Computed values

Task: estimate the PBE0@PBE result for an ultrathin sheet of MoSSe (P-3m1, #164) (2L) (remark: doubtful).
Answer: valence band maximum below the vacuum level 6.4 eV

Task: estimate the PBE result for Ta2O5 (0 1 0) (Cmmm, #65) (film 13.0 angstroms in thickness).
Answer: valence band maximum below the vacuum level 5.5 eV

Q: What does LDA give for an ultrathin sheet of MoSeTe (P-3m1, #164) (5L) (remark: doubtful)?
A: The valence band maximum below the vacuum level is 4.4 eV.

Q: What does LDA give for a sheet of BiSbI6?
A: The valence band maximum below the vacuum level is 6.2 eV.

Task: estimate the r2SCAN+D3(BJ) result for an ultrathin sheet of BiSbSeTe2 (R3m, #160) (2L) (remark: doubtful).
Answer: valence band maximum below the vacuum level 5.6 eV

Q: What does HSE06 give for a sheet of 1T-HfS2 (P-3m1) (4 layers)?
A: The valence band maximum below the vacuum level is 6.9 eV.

Q: What does PBE give for ordered Si1.5Ge0.5C (1 1 0) (C222_1, #20) (film 9.1 angstroms in thickness)?
A: The valence band maximum below the vacuum level is 4.7 eV.

Task: estimate the LDA result for BaAgAs (11-20) (P6_3/mmc, #194) (film 4.5 angstroms in thickness).
Answer: valence band maximum below the vacuum level 3.6 eV

Q: What does revPBE give for B2NP (11-20) (R3m, #160) (film 8.7 angstroms in thickness)?
A: The valence band maximum below the vacuum level is 4.7 eV.

Task: estimate the LDA result for an ultrathin sheet of HfZr2Se6 (R-3, #148) (2L).
Answer: valence band maximum below the vacuum level 5.7 eV

Q: What does PBE+D3(BJ) give for a sheet of BiSb5Te9 (Cm) (1 layer)?
A: The valence band maximum below the vacuum level is 5.0 eV.

Task: estimate the LAK result for a Bi(Te) (q = 0) center (site 4 of 4) in a sheet of Bi2InSbS2Te4 (periodic cell with 20 atoms) (remark: doubtful).
Answer: valence band maximum below the vacuum level 5.1 eV

Q: What does PBE+D3(BJ) give for a (100) slab of CsCNS (thickness ≈ 8 Å, Se substituted for the outermost S)?
A: The valence band maximum below the vacuum level is 5.3 eV.

Task: estimate the WC result for an ultrathin sheet of Sb2Ge3O9.
Answer: valence band maximum below the vacuum level 6.4 eV

Task: estimate the r2SCAN+D3(BJ) result for Zn2SiO4 (0 1 0) (Pbam, #55) (film 4.7 angstroms in thickness).
Answer: valence band maximum below the vacuum level 5.2 eV

Task: estimate the r2SCAN result for cuprite Cu2O (1 1 1) (film 4.9 angstroms in thickness).
Answer: valence band maximum below the vacuum level 5.2 eV
Experiment gives it an ionisation energy of 5.78 eV ((111) face, 90 K, 6 eV laser photoemission).